Task: estimate the r2SCAN result for InN (Fm-3m) (constrained to the PrN lattice) (remark: doubtful).
Answer: density of states within about 0.2 eV of the Fermi level 0.133 states/eV per atom

Task: estimate the rev-vdW-DF2 result for WMoS2Se2 (P3m1).
Answer: volume 19 Å³/atom

Task: estimate the rev-vdW-DF2 result for HfPdSe4 (P2/m) (+1.5% biaxial strain in the (100) plane).
Answer: energy relative to the unstrained cell 2.918 meV/atom and mean in-plane stress, positive in tension 1.413 GPa

Q: What does LDA give for TiMoS2Te2 (P-6m2) (+1.5% biaxial strain parallel to (0001), zero out-of-plane strain)?
A: The net moment is 0.0 μB/atom.

Q: What does CHGNet 0.3.0+D3(BJ) (machine-learned potential) give for YF3 (Pm-3m) (remark: without LO-TO splitting)?
A: The top optical phonon is 341 cm-1.
Measurements on YF3 (Pnma) find a highest zone-centre phonon of 514 cm⁻¹ (295 K, polarized Raman).

Task: estimate the PBEsol result for LaScTa2O8 (Cm).
Answer: energy of formation -3.2 eV/atom

Task: estimate the rigid-ion Morse (force field) result for Mg2ZnO3 (P-3m1) (under biaxial strain of -1% in the (11-20) plane).
Answer: volume 9 Å³/atom

Task: estimate the PBEsol result for AgCuSe (P4/nmm) (uniaxial strain ∥ [110]: +1.5%).
Answer: lattice constant a 4.078 Å, lattice constant c 6.095 Å, density 8.207 g/cm³, mean distance to the nearest neighbour 2.610 Å, shortest distance from Ag to its first shell of neighbours 2.689 Å and longest distance from Ag to its first shell of neighbours 2.933 Å
Experiment gives unstrained AgCuSe (Cu2Sb type, P4/nmm) a = 4.08, c = 6.29 Å. Experiment gives unstrained AgCuSe (tetragonal, P4/nmm) a density of 7.91 g/cm³.

Task: estimate the EAM (force field) result for L10 PtFe.
Answer: volume 13 Å³/atom
Experimentally, it has a volume of 13.70 Å³/atom (diffraction).

Task: estimate the PBE result for In4Ga3AlN8 (Pm) (under biaxial strain of +1% in the (001) plane).
Answer: mean electron mass 0.08 m_e

Q: What does PBE0@PBE give for In2GaAlO6 (P-6m2) (under biaxial strain of -2.25% in the (0001) plane)?
A: The computed band gap is 4.1 eV.

Q: What does MACE-MPA-0 (machine-learned potential) give for 2H-CuGaO2 (P63/mmc)?
A: The bulk modulus is 131 GPa.
As measured, CuGaO2 (delafossite, R-3m) has a bulk modulus of 202 GPa (powder).

Task: estimate the r2SCAN result for PbSrHf2O6 (Pmm2) (remark: doubtful).
Answer: mean electron mass 1.01 m_e

Task: estimate the r2SCAN result for MgSn4O5 (R3m).
Answer: computed smallest direct gap 0.560 eV

Task: estimate the PBE+D4 result for zincblende ZnSe (F-43m).
Answer: volume 23 Å³/atom
In experiments on it, the volume is 22.55 Å³/atom (diffraction).

Task: estimate the PBE result for BAlAsSb (R3m).
Answer: energy of formation 0.0 eV/atom

Q: What does PBE+D3(BJ) give for Hg2Sb2Te5 (P-3m1) (under biaxial strain of -1% in the (0001) plane) (remark: doubtful)?
A: The density of states within about 0.2 eV of the Fermi level is 0.263 states/eV per atom and the energy relative to the unstrained cell is 1.128 meV/atom.

Task: estimate the PET-OMat-S+D3(BJ) (machine-learned potential) result for HfPtSi (Pnma) (under biaxial strain of +0.5% in the (001) plane).
Answer: volume 16 Å³/atom
As measured, unstrained HfPtSi (Pnma) has a volume of 15.91 Å³/atom (diffraction).

Task: estimate the PBE result for NiPt (P4/mmm) (constrained to the NiFe lattice) (remark: doubtful).
Answer: net moment 0.3 μB/atom
In experiments on unstrained NiPt (disordered, Fm-3m), the saturation moment per atom is 0.25 μB (disordered, vibrating sample magnetometer).

Task: estimate the rev-vdW-DF2 result for GaBPSb (R3m).
Answer: density 5.181 g/cm³, mean distance to the nearest neighbour 2.195 Å, lattice constant a 3.186 Å, lattice constant c 25.51 Å and mean distance from the Ga site to its first shell of neighbours 2.533 Å

Q: What does PET-OMAD-S (machine-learned potential) give for ZnGePAs (P3m1)?
A: The energy of formation is -0.1 eV/atom.

Q: What does r2SCAN give for PtNiAl3 (P3m1) (at 12 GPa)?
A: The change in volume is -6.502 %.

Task: estimate the LAK result for an ultrathin sheet of PbSe (isotropic in-plane strain of +1%).
Answer: ionization energy 4.6 eV

Task: estimate the WC result for an ultrathin sheet of GeSe.
Answer: ionization energy 4.6 eV